When a sheet of CrFeBr6 (-0.8% biaxial strain in its plane) is calculated with rSCAN (remark: not the ground state), the total magnetic moment per atom is 1.00 μB/atom.
We ran PBE on ordered Sc0.75Al0.25N (Pm-3m, cubic) and found that its atomic volume is 10.9 Å^3/atom.
We ran PET-OMat-S (machine-learned potential) on Ni3Co4Fe (P3m1, trigonal) (applied [11-20]–[1-100] shear of +5.4%) and found that its strain energy Es is 4.887 meV/atom and its shearing stress is 2.013 GPa.
When Nb3HfC2N2 (P-6m2, hexagonal) is calculated with LDA, the N(E) within ~0.2 eV of EF is 0.351 states/eV per atom.
We ran PET-OMAD-S (machine-learned potential) on WHfCSi (R3m, rhombohedral) (remark: without LO-TO splitting) and found that its highest phonon wavenumber at q = 0 (without LO–TO splitting) is 655 cm-1.
When MoTi (Cmmm, orthorhombic) (under uniaxial strain of +2% in the [001] direction) is calculated with MACE-MPA-0 (machine-learned potential) (remark: without LO-TO splitting), the highest phonon wavenumber at q = 0 (without LO–TO splitting) is 222 cm-1.
When ordered SrHf0.5Zr0.5O3 (I4/m, tetragonal) (ε_biax = -1.5% in the (001) plane, all other strains zero) is calculated with GLLB-SC, the calculated Eg is 7.01 eV.
We ran LDA on BiKO2 (R-3m, rhombohedral) and found that its atomic volume is 16.7 Å^3/atom. When BiKO2 (C2/c) is measured, the volume is 18.92 Å³/atom (diffraction).